How well do first-principles methods describe TiRhAs (Pnma)?

Volume. Calculations give 14.94 Å³/atom with r²SCAN, 14.66 Å³/atom with GGA-PBEsol, 15.2 Å³/atom with GGA-PBE, 14.32 Å³/atom with LDA and 14.81 Å³/atom with r2SCAN+rVV10. Experiment gives 14.88 Å³/atom (diffraction).